PBE run on β-quartz GeO2 (P6222) (remark: without LO-TO splitting) finished: highest Γ-point phonon frequency = 974 1/cm [experimental value: GeO2 (rutile-type, P42/mnm): highest zone-centre phonon 873 cm⁻¹ (300 K, micro-Raman spectroscopy)]
r2SCAN run on ThIn4C4 (I4/m) finished: hole conductivity effective mass (directional harmonic mean) = 0.265 m_0, shear modulus (VRH average) = 50.61 GPa, VRH-averaged elastic modulus E = 133.9 GPa, c11 = 209.6 GPa, c12 = 103.9 GPa